| formula | symmetry | case | expt. | functional | remark | result |
|---|---|---|---|---|---|---|
| Ca3O8V2 | C2/m | Sn on the Ca site (site 2 of 2), 1 in 12 | undoped Ca3O8V2 (R3c): band gap 3.55 eV (powder, UV-vis diffuse reflectance) | DSH | - | calculated widest gap near the Fermi level 5.551 eV; calculated gap between filled and empty levels 5.551 eV |
| TiIrP | P31m | Te substituting for P (9-fold site), 1 in 9 | - | r2SCAN | - | substitution energy 2.8 eV |
| AsBa2H2Mg2P | P31m | - | - | HSE06 | - | formation energy -0.9 eV/atom |
| Ag7Al | P-1 | neutral B in an interstitial position, 24-atom cell | - | r2SCAN | - | largest shift of a host atom 0.271 Å |
| MgAu4CuAl2 | R-3m | (10-10) surface, 3.9 Å film | - | r2SCAN | - | mean distance to the nearest neighbour 2.574 Å; distance between the film's outermost nuclei 3.138 Å; shortest distance between two atoms 2.475 Å |
| LaRh2Ti2(100) surface | I4/mmm | 6.4 Å film | - | AM05 | doubtful: it includes the strain energy of another functional's geometry | surface energy 1.8 J/m2 |
| ZrMoO4 | Cmmm | - | - | LDA | - | density of states within about 0.2 eV of the Fermi level 0.372 states/eV per atom; spin polarisation near the Fermi level 90.51 %; largest spin moment on one atom 1.901 μB |
| InPt5(010) surface | Cmmm | 6.0 Å film | - | r2SCAN | - | work function 5.5 eV |